Calculated properties

an optimally tuned hybrid with spin-orbit coupling gives m-LaNbO4 a calculated band gap of 5.9 eV. As measured, it has an optical gap of 4.35 eV (from a fit that allows for excitons, at an unstated temperature, by diffuse reflectance, on a powder).
phonons alone in r2SCAN, at 300 K gives Ti2ZnB2 (Cmmm) an electron mean free path λ at 300 K (r2SCAN) of 13.1 nm.
r2SCAN gives TlAlMo2O8 (P-3m1) a maximum zone-center phonon frequency without the nonanalytic correction of 1013 cm-1, a position of the strongest Raman peak between 120 and 400 cm⁻¹ of 373 cm-1, a differential Raman cross-section per unit volume of the most intense peak between 120 and 400 cm⁻¹ of 218.1 10⁻⁹ per cm and steradian, a combined scattering efficiency of all Raman peaks from 120 to 400 cm⁻¹ (longitudinal optical phonons omitted) of 415.5 10⁻⁹ per cm and steradian and an area of the most intense Raman band in the 120–400 cm⁻¹ range as a percentage of the full-spectrum area of 31 %.
a fit to the RPA's screening (on r2SCAN's bands) gives BaHgSnS4 (Ama2) an inverse screening length μ of 1.22 Å⁻¹.
r2SCAN+rVV10 predicts that Mg2Si (Fm-3m) has a formation energy per atom of -0.2 eV/atom. Measurements on Mg2Si (Fm-3m) find a formation enthalpy of -67 kJ/mol.
PBEsol gives rutile-type RuO2 a ρ(300 K) for 8 nm × 8 nm wire of 56.8 μΩ cm.
r2SCAN+U gives LaFe3O6 (C2/m) a formation energy per atom of -2.1 eV/atom.
r2SCAN gives PrBi2AuO4 (P4/mmm) a formation energy per atom of -1.8 eV/atom.